Computed values

compound & symmetry & case & method & remark & result & lab value \\
\hline
trigonal GaAl$_{5}$N$_{6}$ & P31m, no. 157 & +2% biaxial (11$\bar{2}$0) strain at constant perpendicular cell length & PBE & without LO-TO splitting & highest-frequency Γ mode without LO–TO splitting 672 1/cm & - \\
TiHfGe2Si2 & C2 & - & PET-OMat-S (machine-learned potential) & without LO-TO splitting & highest-frequency Γ mode without LO–TO splitting 348 1/cm & - \\
trigonal VSnS$_{3}$Se & P3m1, no. 156 & - & r²SCAN+rVV10 & doubtful: it includes the strain energy of another functional's geometry & formation enthalpy -0.70 eV atom⁻¹ & - \\
rhombohedral RuCu$_{2}$Al & R$\bar{3}$m, no. 166 & constrained to the AgCu$_{2}$Al lattice & PBE & - & density of states within about 0.2 eV of the Fermi energy 0.677 states/eV per atom & - \\
HfSnS2Se2 & - & sheet & r2SCAN & - & VBM depth below vacuum 6.48 eV & - \\
ω-Zr & P6/mmm & - & PET-OMat-S (machine-learned potential) & - & bulk elastic modulus 96 GPa & bulk modulus 104 GPa (ultrasonic interferometry at 6.9-10.9 GPa) \\
monoclinic CdSnBr$_{4}$ & C2/m, no. 12 & - & GLLB-SC & - & electron effective mass m* 0.65 mₑ & - \\
monoclinic Pb$_{3}$Se$_{2}$Te & C2/m, no. 12 & C2/m ordering & PBE & - & mean atomic volume 31.6 Å³/atom & - \\
rock-salt LiH & - & +1% strain applied along the [111] axis & TASK & - & theoretical VBM–CBM gap 5.37 eV & - \\
η2-AlCu & C2/m, no. 12 & (001) biaxial strain, ε = +1.2% & PET-OMat-S (machine-learned potential) & - & mean atomic volume 14.2 Å³/atom & unstrained AlCu (C2/m): volume 14.03 Å³/atom (diffraction) \\
Mg2Pb & Fm-3m & - & vdW-DF2 & doubtful & density of states within about 0.2 eV of the Fermi energy 0.176 states/eV per atom & - \\
antifluorite Mg$_{2}$Ge & Fm$\bar{3}$m, no. 225 & constrained to the Mg$_{2}$Si lattice & PBEsol & - & bulk elastic modulus 56 GPa & unstrained Mg2Ge (Fm-3m): bulk modulus 54.6 GPa (single crystal, from measured single-crystal elastic constants) \\
rhombohedral VTaC$_{2}$ & R$\bar{3}$m, no. 166 & +1% biaxial (0001) strain at constant perpendicular cell length & optB86b-vdW & - & density of states within about 0.2 eV of the Fermi energy 0.442 states/eV per atom; mean carrier speed at the Fermi energy 4.626 10⁵ m/s & - \\
rock-salt InN & Fm$\bar{3}$m, no. 225 & - & GFN1-xTB (tight binding) & - & bulk elastic modulus 126 GPa & bulk modulus 170 GPa \\
Cu2InGaS4 & I-4 & -1% biaxial strain in the (001) plane & PBE & - & reciprocal of the direction-averaged inverse hole effective mass 0.217 mₑ; elastic strain energy 1.100 meV per atom; ⟨σ$_{∥}$⟩ (tension positive) -0.806 GPa & - \\
trigonal FePtNi & P3m1, no. 156 & (0001) biaxial strain, ε = -0.5% & PBE & - & mean atomic volume 13.0 Å³/atom & - \\